DFT results

When ordered Co₂Hf₀.₅Zr₀.₅Si₂ (space group C2/m, #12) is calculated with GGA-PBE, the formation energy per atom is -0.76 eV/atom.
We ran SCAN on a 2D sheet of niobium(IV) selenide (NbSe₂) (+1.2% in-plane biaxial strain) and found that its work function Φ is 5.69 eV.
When strontium lanthanum niobium oxide (Sr₂LaNbO₆) (space group P4/mmm, #123) is calculated with GGA-PBE, the formation energy per atom is -2.68 eV/atom.
When AlBiSc2O6 (space group R32) is calculated with AM05, the electron band mass is 0.91 m_e.
We ran GFN1-xTB (tight binding) on Ga2PAs (space group P3m1) (-1% biaxial strain in the (10-10) plane) and found that its energy relative to the unstrained structure is 1.874 meV per atom and its avg. in-plane stress (+ = tension) is -1.321 GPa.
Measurements on CoAl (Pm-3m) find a Young's modulus of 294 GPa (B2). When B2 cobalt monoaluminide (space group Pm3̄m, #221) is calculated with RPBE, the DOS within ~0.2 eV of E_F is 0.446 states/eV per atom, the VRH shear modulus G is 104.8 GPa, the Young's modulus (Voigt–Reuss–Hill average) is 260.6 GPa, the elastic stiffness coefficient c11 is 265.0 GPa, the elastic stiffness coefficient c12 is 121.4 GPa and the elastic stiffness coefficient c44 is 135.1 GPa.
When platinum nickel silicide (PtNi₅Si₃) (space group Amm2, #38) (+2.4% isotropic strain within the (001) plane) is calculated with GGA-PBEsol (remark: doubtful), the lattice parameter along the a axis is 3.140 Å, the b-axis lattice constant is 11.00 Å, the unit cell dimension c is 6.157 Å, the minimum distance from Pt to its nearest neighbors is 2.369 Å and the largest Pt–ligand distance in the first coordination shell is 2.371 Å.
When a sheet of Al2SeS is calculated with WC (remark: doubtful), the ionization potential (IP) is 6.02 eV.
When CdI2-type hafnium(IV) sulfide (-0.5% isotropic strain within the (0001) plane) is calculated with DFT-LDA, the energy relative to the unstrained structure is 0.734 meV per atom and the avg. in-plane stress (+ = tension) is -0.910 GPa.
We ran GGA-PBE on AgGaSe2 (space group P3m1) (on the lattice of AgInSe2) (remark: doubtful) and found that its average v_F is 2.302 10⁵ m/s.
We ran revPBE on intermetallic PdAg (space group P6̄m2, #187) and found that its density of states at the Fermi level is 0.533 states/eV per atom and its average v_F is 5.835 10⁵ m/s.
We ran GGA-PBEsol on ordered Mg₀.₂₅Cd₀.₂₅Zn₀.₅O (space group Pm, #6) (under +4.5% shear between [100] and [010]) and found that its calculated min. direct gap is 0.672 eV.
When hafnium niobium titanium oxide (HfNbTi₂O₈) (space group Pmmm, #47) is calculated with GGA-PBEsol, the DOS within ~0.4 eV of E_F is 0.459 states/eV per atom.
Experiment gives Ag (Fm-3m) a shear modulus of 30.3 GPa (293 K, isotropic aggregate), a Young's modulus of 75.8 GPa (298 K) and a Poisson's ratio of 0.36 (polycrystal, 298 K). We ran optB88-vdW on 2H-metallic silver and found that its DOS within ~0.2 eV of E_F is 0.280 states/eV per atom, its average v_F is 13.82 10⁵ m/s, its VRH shear modulus G is 27.10 GPa, its Young's modulus (Voigt–Reuss–Hill average) is 74.15 GPa, its total energy with respect to the face-centered cubic phase is -1.46 meV per atom and its Voigt-Reuss-Hill Poisson ratio ν_VRH is 0.368.
We ran GGA-PBEsol on lead titanium tin oxide (Pb₂TiSnO₆) (space group P4/mmm, #123) and found that its reciprocal of the direction-averaged inverse hole effective mass is 0.463 m_e.
Experiment gives unstrained LaVO4 (I41/amd) a = 7.458, c = 6.542 Å (X-ray diffraction). When tetragonal lanthanum orthovanadate (-1% isotropic strain within the (100) plane) is calculated with GGA-PBE, the unit cell dimension c is 6.500 Å, the mass density is 4.592 g/cc, the ⟨d_NN⟩ is 1.845 Å, the minimum distance from V to its nearest neighbors is 1.721 Å, the largest V–ligand distance in the first coordination shell is 1.724 Å and the strain perpendicular to the (100) plane is 0.601 %.
When Pb₃O₂S (space group P3̄m1, #164) is calculated with MACE-MPA-0 (machine-learned potential), the V/N is 20.8 Å^3/atom.
We ran r²SCAN on BePb2S2Se (space group P3m1) and found that its electron band mass is 0.59 m_e.
When Ti2Pt2GeSi (space group Pmn21) (-1% uniaxial strain along [010]) is calculated with GGA-PBEsol (remark: doubtful: the average over energy may be far from the value at the Fermi level itself, and can even change the other way), the DOS within ~0.4 eV of E_F is 0.453 states/eV per atom.
When CoFeB (space group Ima2) is calculated with PW91, the calculated energy band gap is 0.00 eV.
When Co2NiGe (space group Fm-3m) is calculated with SevenNet-l3i5 (machine-learned potential), the formation energy per atom is -0.14 eV/atom.
We ran PBE+D3(BJ) on lithium metaarsenate (LiAsO₃) (space group R3m, #160) and found that its electron band mass is 0.42 m_e.
We ran r²SCAN on intermetallic Fe₃CoMn₃ (space group Cm, #8) (remark: doubtful) and found that its V/N is 10.1 Å^3/atom.
When pyrochlore Y2Hf2O7 (space group Fd-3m) (+1% uniaxial strain along [001]) is calculated with r²SCAN, the V/N is 13.0 Å^3/atom.